orthorhombic ordered ZnS0.5Se0.5 in Pmn2_1, No. 31 (+0.8% (010) biaxial strain) was studied in PBE+D3(BJ), where its atomic volume equals 21.2 A^3/atom. Within revPBE, Rh2Ni3Al10 in P4/mmm (+4.5% biaxial strain in the (001) plane, other dimensions held) is found to have a calculated band gap of 0.00 eV. AgCuIn4 in I422 was studied in DFT-PBEsol, where its density of states within about 0.2 eV of the Fermi energy equals 0.387 states/eV per atom. Within EAM (force field), PdCo5 in P-6m2 (remark: without LO-TO splitting) is found to have a maximum zone-center phonon frequency (no LO-TO splitting) of 310 1/cm. Within GW (G0W0@PBE), orthorhombic CaMgAsI in Pmm2, No. 25 (+3% (001) biaxial strain) is found to have a calculated band gap of 2.04 eV. Measurements on unstrained ZnS (phase not stated) find a band gap of 3.54 eV (300 K, direct). cubic ZnS in Fm-3m, No. 225 (lattice fixed to that of AsS) was studied in MS2, where its calculated band gap equals 0.00 eV. monoclinic ZnSiO3 in C2/m, No. 12 was studied in PBE+D3(BJ), where its average nearest-neighbor distance at the 6-coordinate Si site equals 1.812 Å. CrFeHgZn in P4mm (at 8 GPa) was studied in DFT-PBEsol (remark: not the ground state), where its unit-cell parameter a equals 3.057 Å, its length of lattice vector c equals 5.922 Å, its ρ equals 11.22 g/cm^3, its mean nearest-neighbour (NN) spacing equals 2.565 Å, its min. Fe–1NN distance equals 2.495 Å and its distance from iron to the furthest atom in its first coordination sphere equals 2.710 Å. tetragonal ordered BaZr0.5Ti0.5O3 in P4mm, No. 99 was studied in DFT-PBE, where its unit-cell parameter a equals 4.152 Å, its length of lattice vector c equals 8.244 Å, its ρ equals 5.957 g/cm^3 and its mean nearest-neighbour (NN) spacing equals 2.196 Å. monoclinic PtNiGe2 in P2_1/m, No. 11 (-0.75% (001) biaxial strain) was studied in MACE-MPA-0 (machine-learned potential), where its ΔE vs. the undeformed cell equals 0.874 meV/atom and its average in-plane normal stress (+ tensile, − compressive) equals -1.193 GPa. orthorhombic Sr2AuN in Cmcm, No. 63 was studied in DFT (LDA), where its calculated band gap equals 0.00 eV. tetragonal RuCoNi2Si8 in P4mm, No. 99 was studied in PET-OMat-S (machine-learned potential), where its atomic volume equals 13.6 A^3/atom. When unstrained Na2SrGeS4 (R3c) is measured, the volume is 23.15 Å³/atom (296 K, diffraction). tetragonal Na2SrGeS4 in I-42m, No. 121 (uniaxial [001] strain of -3%) was studied in DFT-r2SCAN, where its atomic volume equals 23.6 A^3/atom. Within DFT-PBEsol, tetragonal La2RuAlO6 in P4/mmm, No. 123 (external pressure of 3 GPa) is found to have an atomic volume of 11.3 A^3/atom. In experiments on Fe (phase not stated), the density is 7900 kg/m³, or 7.9 g/cm³ (100 K). Within DFT-PBE, Fe in I4/mmm is found to have a unit-cell parameter a of 2.430 Å, a length of lattice vector c of 3.700 Å, a ρ of 8.490 g/cm^3, a mean nearest-neighbour (NN) spacing of 2.430 Å, a min. Fe–1NN distance of 2.430 Å and a distance from iron to the furthest atom in its first coordination sphere of 2.525 Å. Within DFT-PBEsol, tetragonal LaLuAl2O6 in P4/mmm, No. 123 is found to have a CBM effective mass of 0.49 mₑ.